DFT results

According to r2SCAN+SOC, InGa3Al2P6 (Cm) has an average volume per atom of 21.2 Å³ per atom. According to PBE0+SOC, InGa2AlSb2As2 (Cm) (uniaxial strain ε = -3% along [001]) has an average volume per atom of 26.8 Å³ per atom. According to DFT (LDA), Ga2S2Te (Cc) (uniaxial strain ε = +3% along [100]) has an average volume per atom of 24.7 Å³ per atom. According to PET-OMAD-S+D3(BJ) (machine-learned potential), Hg3Zn2Te5 (I-4m2) (uniaxial strain ε = +2.4% along [001]) has an average volume per atom of 30.7 Å³ per atom. At the r2SCAN+D3(BJ) level, HfTaSnSe6 (P3m1) shows an average volume per atom of 24.5 Å³ per atom. At the DFT (LDA) level, MgTe2 (Pnnm) shows an average volume per atom of 28.7 Å³ per atom. Experimentally, MgTe2 (Pa-3) has a volume of 28.89 Å³/atom (diffraction). According to DFT-HSE06, NaSbS2 (R3m) has an average volume per atom of 23.1 Å³ per atom. Measurements on NaSbS2 (P-1) find a volume of 23.95 Å³/atom (diffraction). According to rigid-ion Morse (force field), ZnSiO3 (R32) has an average volume per atom of 9.0 Å³ per atom. In the lab, ZnSiO3 (C2/c) shows a volume of 11.05 Å³/atom (diffraction). At the PET-OMat-S (machine-learned potential) level, β-Mg2P2O7 (C2/m) shows an average volume per atom of 11.0 Å³ per atom. When Mg2P2O7 (C2/m) is measured, the volume is 10.69 Å³/atom (diffraction). According to AM05, HfZr3Ni2 (P4mm) has an average volume per atom of 17.8 Å³ per atom. According to BLYP, HgZn3O4 (P-4m2) has an average volume per atom of 14.1 Å³ per atom. According to DFT-r2SCAN, Zr3Ta6BC2 (C2/m) has an average volume per atom of 16.5 Å³ per atom. At the DFT-PBEsol level, beta-BeO ((110)-plane biaxial strain: +2%) shows an average volume per atom of 7.4 Å³ per atom. Experiment gives unstrained BeO (P42/mnm) a volume of 6.97 Å³/atom (diffraction). According to DFT-PBEsol, Tl2PtBr2Cl4 (I4/mmm) has an average volume per atom of 26.6 Å³ per atom. According to MACE-MPA-0 (machine-learned potential), LiSc2O3H (Immm) has an average volume per atom of 8.8 Å³ per atom. At the PET-OMAD-S (machine-learned potential) level, Zn2Sn2S3Se (R3m) shows an average volume per atom of 21.7 Å³ per atom.